compound & symmetry & case & functional & remark & result & expt. \\
\hline
Hf2Ta2CN3 & P4mm & on the lattice of Hf2Zr2CN3 & revTPSS & - & DOS near E$_{F}$ (about ±0.2 eV) 0.347 states/eV per atom & - \\
monoclinic Nb$_{2}$V$_{2}$CN$_{3}$ & P2/m & - & vdW-DF3-opt2 & - & volume per atom 9.7 Å³ per atom & - \\
In4Sb3Bi & P-43m & +4.5% biaxial strain in the (001) plane, other dimensions held & LDA+SOC & - & energy relative to the unstrained structure 36.92 meV/atom; average in-plane normal stress (+ tensile, − compressive) 3.444 GPa & - \\
TlCdRhF6 & P312 & - & r2SCAN meta-GGA & - & ΔE$_{f}$ -2.06 eV/atom & - \\
Pb2IrO3 & Immm & - & SevenNet-0 (machine-learned potential) & - & ΔE$_{f}$ -0.73 eV/atom & - \\
rhombohedral Si$_{3}$Ge$_{7}$ & R3m & - & GAM & - & volume per atom 23.2 Å³ per atom & - \\
cubic Sr$_{2}$ScNbO$_{6}$ & Fm-3m & - & DFT-LDA & doubtful & hole effective mass (harmonic mean over directions) 1.282 m_e & - \\
Ca2Al3 & Immm & - & BLYP & - & DOS near E$_{F}$ (about ±0.2 eV) 0.631 states/eV per atom & - \\
rhombohedral Ba$_{3}$Sc$_{4}$O$_{9}$ & R-3 & +1.5% equibiaxial strain in (11-20) & rigid-ion Morse (force field) & - & volume per atom 14.9 Å³ per atom & - \\
akimotoite (MgSiO3) & R-3 & - & r2SCAN+D3(BJ) & - & volume per atom 8.7 Å³ per atom & volume = 8.75 Å³/atom (diffraction) \\
YSc2AlN4 & Cmmm & +1.2% biaxial strain in the (010) plane & rSCAN & - & energy relative to the unstrained structure 3.438 meV/atom; average in-plane normal stress (+ tensile, − compressive) 3.963 GPa & - \\
CsKSe & R-3m & - & PET-OMat-S (machine-learned potential) & - & ΔE$_{f}$ -1.08 eV/atom & - \\